Simulation summary

Within r2SCAN meta-GGA, Au1 Co1 Cu2 Sn4 (P3m1) (-3% uniaxial strain along [11-20]) is found to have a cell volume per atom of 18.8 Å³ per atom.
Within DFT (PBE), Cu2 Ge1 Te4 Zn1 (I-42m) (+2% biaxial strain in the (100) plane) is found to have a cell volume per atom of 28.6 Å³ per atom.
Si1 Sn3 (P-4m2) (-1.5% biaxial strain in the (100) plane) was studied in DFT (PBE), where its cell volume per atom equals 31.5 Å³ per atom.
Within SevenNet-0 (machine-learned potential), CuNbO3 (R-3c) is found to have a cell volume per atom of 11.5 Å³ per atom. Measurements on CuNbO3 (C2/m) find a volume of 13.54 Å³/atom (diffraction).
B4 Fe9 Rh3 (Pm) was studied in DFT (PBE), where its cell volume per atom equals 10.4 Å³ per atom.
Ba2 O6 Sn1 Ti1 (P4/mmm) (-0.8% biaxial strain in the (100) plane) was studied in DFT (PBE), where its cell volume per atom equals 13.8 Å³ per atom.
Within DFT (PBEsol), Cd1 S3 Sn3 Te1 (Pmm2) is found to have a cell volume per atom of 24.7 Å³ per atom.
Cd3Zn2S5 (R3m) was studied in PET-OMat-S (machine-learned potential), where its cell volume per atom equals 23.7 Å³ per atom.